Simulation summary

When Al3CoTi2 (#194) is calculated with PET-OMat-S (machine-learned potential), the atomic volume is 14.9 Å3/atom.

We ran PBEsol on TiZrMg2O6 (#146) and found that its atomic volume is 10.8 Å3/atom.

When Ge2Pb7C3 (Cm) is calculated with PBEsol, the atomic volume is 23.6 Å3/atom.

When TaPd (P4/mmm) is calculated with r2SCAN, the atomic volume is 16.0 Å3/atom.

We ran r2SCAN+rVV10 on Ga5InFe2Ti8 (#139) and found that its atomic volume is 15.1 Å3/atom.

When C10H9BrClNO2 (#4) (under 8 GPa) is calculated with PET-OMAD-S+D3(BJ) (machine-learned potential), the atomic volume is 8.1 Å3/atom. When C10H9BrClNO2 (P21) at ambient pressure is measured, the volume is 10.69 Å³/atom (110 K, diffraction).

When C3H3BrO2 (#36) (under 2 GPa) is calculated with HSE06+D3, the atomic volume is 10.9 Å3/atom. Experiment gives C3H3BrO2 (Cmc21) at ambient pressure a volume of 12.60 Å³/atom (291 K, diffraction).

When CuCoTa2 (#139) is calculated with r2SCAN+rVV10, the atomic volume is 14.3 Å3/atom.

When Cr2Sc2CSi2 (#12) (under uniaxial strain of +1% in the [001] direction) is calculated with r2SCAN, the atomic volume is 14.3 Å3/atom.

We ran r2SCAN on Cd3Ni (#221) and found that its atomic volume is 17.6 Å3/atom.

We ran PBEsol on TiOsFeAl (F-43m) (+3.6% biaxial strain in the (001) plane) and found that its atomic volume is 13.6 Å3/atom.

We ran PBEsol on Ba3ZrTi2O9 (Pmm2) (at 3 GPa) and found that its atomic volume is 13.1 Å3/atom.

We ran r2SCAN on ordered W0.5Mo0.5O3 (#156) and found that its atomic volume is 14.1 Å3/atom.

When Hg2Zn3MgTe6 (#5) (ε_biax = -1.6% in the (001) plane) is calculated with HSE06, the atomic volume is 31.3 Å3/atom.

We ran r2SCAN on PbCdLi2O4 (#65) and found that its atomic volume is 11.5 Å3/atom.

When MoWNbTa (#216) (under uniaxial strain of +0.75% in the [001] direction) is calculated with r2SCAN, the atomic volume is 16.8 Å3/atom.

When SnCs2Cl2At2 (#139) (under 0.5 GPa) is calculated with PBEsol, the atomic volume is 40.9 Å3/atom.

When Cr2FeNaO8 (#12) is calculated with PBEsol, the atomic volume is 13.4 Å3/atom.

We ran PET-OMAD-S (machine-learned potential) on ZnCu3Mg2S6 (#10) and found that its atomic volume is 15.6 Å3/atom.

We ran AM05 on Sn12Cr (#204) and found that its atomic volume is 25.4 Å3/atom.

We ran LDA on CS2 (Cmce) (remark: doubtful: it relaxed to a cell whose proportions differ from the given one's by over 8%) and found that its atomic volume is 21.8 Å3/atom.

When Ti2MoGe6 (C222) (-0.5% biaxial strain in the (001) plane) is calculated with HSE06, the atomic volume is 15.2 Å3/atom.

We ran MACE-MPA-0 (machine-learned potential) on PbO2 (#141) (ε_biax = +3% in the (100) plane) and found that its atomic volume is 17.3 Å3/atom. Experiment gives unstrained PbO2 (P42/mnm) a volume of 13.87 Å³/atom (diffraction).

When Al4Ni3Ru2W (#99) (under uniaxial strain of +1% in the [110] direction) is calculated with PET-OMat-S (machine-learned potential), the atomic volume is 13.0 Å3/atom.